NiCoFe (space group P3m1, #156), shear strain of +1.2% between the [0001] and [1-100] directions | PBEsol | average DOS within approximately ±0.2 eV of the Fermi level 1.234 states/eV per atom | average Fermi velocity 2.435 10⁵ m/s | spin polarisation of the electronic states near the Fermi level -70.11 % | largest on-site spin moment 2.503 μB
19H-SiC | CHGNet 0.3.0+D3(BJ) (machine-learned potential) | V/N 10.3 A^3/atom [experimental value: volume = 10.34 Å³/atom (diffraction)]